LaLuAl2O6 in I-42m was studied in GGA-PBE, where its volume equals 10.5 Å³ per atom. Within GGA-PBE, Ti3VO8 in Cm is found to have a volume of 12.1 Å³ per atom. Al3RhN in Pm-3m was studied in LDA, where its volume equals 11.8 Å³ per atom. ScSbSeTe2 in P21/m was studied in PET-OMAD-S+D3(BJ) (machine-learned potential), where its volume equals 27.0 Å³ per atom. Experiment gives TaS2 (Fmm2) a volume of 35.06 Å³/atom (diffraction). Within PBE+D3(BJ), 1T-TaS2 is found to have a volume of 18.5 Å³ per atom. Ga3SbS4 in I4/mmm (-3% biaxial strain in the (001) plane) was studied in MACE-MPA-0 (machine-learned potential), where its volume equals 20.1 Å³ per atom. Ti3Pd3GeSi2 in P-62m (-3.6% biaxial strain in the (0001) plane) was studied in r²SCAN, where its volume equals 14.6 Å³ per atom. Within GGA-PBE, Cr3Si-type Ta3Si is found to have a volume of 16.8 Å³ per atom. Pb3SSe2 in Immm was studied in GGA-PBE, where its volume equals 29.1 Å³ per atom. Within GGA-PBE, ZnGeS2 in R-3m is found to have a volume of 18.4 Å³ per atom. YLuO3 in P3m1 (+3.6% biaxial strain in the (0001) plane) was studied in GGA-PBEsol, where its volume equals 13.2 Å³ per atom. Within r²SCAN, ordered Cd0.5Zn0.5Te in P-4m2 is found to have a volume of 31.6 Å³ per atom.